Simulation summary

Crystal, Symmetry, System, Method, Remark, Result, lab value
CsAlBiH, P3m1, -, r²SCAN, -, volume per atom 30.5 Å³/atom, -
CdGa₂Se₂, R-3m, -, GGA-PBEsol, doubtful, lattice parameter c 32.62 Å, -
ordered TaSi₀.₅Ge₁.₅, Cm, -, BEEF-vdW, -, volume per atom 16.0 Å³/atom, -
RbScO₂, P6₃/mmc, P = 3 GPa, r2SCAN+D3(BJ), -, "lowest ω_opt(Γ) (< 0 if imaginary) 76.21 cm^-1; mean electronic dielectric constant ε_∞ 3.796; n_avg (long-wavelength limit, mean over directions) 1.948; optical birefringence (extraordinary minus ordinary) -0.116", -
ordered SbSeBr₀.₂₅Cl₀.₇₅, P3m1, -, GW (G₀W₀@r2SCAN), -, computed E_g^dir 1.593 eV, -
Ir₂PtCu₂Al₃, Cmm2, -, r²SCAN, -, ΔE_f -0.54 eV per atom, -
AlBN2, P-4m2, -, r²SCAN, -, volume per atom 8.0 Å³/atom, -
V₃Ag, Cmmm, -, r²SCAN, -, v_t (polycrystal) 2.535 km/s; Debye temperature from elastic wave velocities 350.5 K, -
HgGaI4, P-1, -, rVV10, -, lowest ω_opt(Γ) (< 0 if imaginary) 16.67 cm^-1, -
ordered TiTa₂.₅Nb₀.₅, I4/mmm, -, HSE06, -, ΔE_f 0.07 eV per atom, -
cassiterite (tin dioxide), -, -, PET-OMAD-S (machine-learned potential), -, polycrystalline shear modulus in the Voigt-Reuss-Hill approximation 46.97 GPa; Young's modulus (Voigt–Reuss–Hill average) 129.8 GPa; elastic constant C11 186.7 GPa; elastic constant C12 185.9 GPa; elastic constant C13 136.5 GPa; elastic constant C33 387.4 GPa, "shear modulus = 101.7 GPa, Young's modulus = 263 GPa (298 K), C11 = 261.7 GPa (cassiterite (rutile structure), 298 K), C12 = 177 GPa (single crystal, ultrasonic pulse superposition), C13 = 155.5 GPa (single crystal), C33 = 449.6 GPa (single crystal)"
BaHgAsH, P4/nmm, "ε_biax = -1.5% in the (001) plane, all other strains zero", GGA-PBEsol, without LO-TO splitting, maximum zone-center phonon frequency (no LO-TO splitting) 803 cm^-1, -